Computed values

TiVO₄ [I-4m2]; DFT (PBEsol); near-Fermi-level density of states (DOS, window half-width ≈ 0.2 eV) 0.522 states/eV per atom; spin polarization near EF 90.12 %; maximum local spin moment 0.905 Bohr magnetons
CaPdSn [P2₁/c]; DFT (PBEsol); V/N 23.3 Å3/atom
Sr₂LaTaO₆ [C2/m]; r2SCAN meta-GGA; V/N 15.2 Å3/atom
Li2Ta2SeTe3 [P3m1]; r2SCAN meta-GGA; formation enthalpy -0.76 eV/atom
TiW3S6Se2 [R-3m]; DFT-LDA; near-Fermi-level density of states (DOS, window half-width ≈ 0.4 eV) 0.565 states/eV per atom
TaNi₃ [Pm-3m]; WC; V/N 12.1 Å3/atom [lab value: TaNi3 (Pmmn): volume 12.22 Å³/atom (diffraction)]
Hf₂PtS₆ [R-3]; r2SCAN+D3(BJ) (remark: doubtful); electron effective mass 1.22 m0
FeCoPt [P6₃/mmc], under an applied pressure of 1.5 GPa; DFT (PBEsol); net spin moment 1.62 μB per atom
Ta₂W₃Nb₂ [R-3m]; optB88-vdW (remark: doubtful: it includes the strain energy of another functional's geometry); formation enthalpy -0.04 eV/atom
La₂NiPdZn [Imm2]; r2SCAN meta-GGA; a 4.494 Å; cell length b 8.579 Å; lattice parameter c 5.624 Å; crystal density 7.786 g/cm³; nearest-neighbor distance averaged over all atoms 2.758 Å; shortest bond length from Pd to its first coordination sphere 2.734 Å
Pt₃Pd₄Sn [C2/m]; r2SCAN+rVV10 (remark: doubtful: it includes the strain energy of another functional's geometry); formation enthalpy -0.25 eV/atom
Ba₃Ge₄ [Cmmm], -1.5% (001) biaxial strain; r2SCAN meta-GGA; a 11.63 Å; cell length b 12.10 Å; lattice parameter c 12.32 Å; crystal density 5.380 g/cm³; nearest-neighbor distance averaged over all atoms 2.909 Å; shortest bond length from Ba to its first coordination sphere 3.285 Å [lab value: Ba3Ge4 (Cmmm): a = 11.799, b = 12.21, c = 12.097 Å (diffraction, on the paper's own axes)]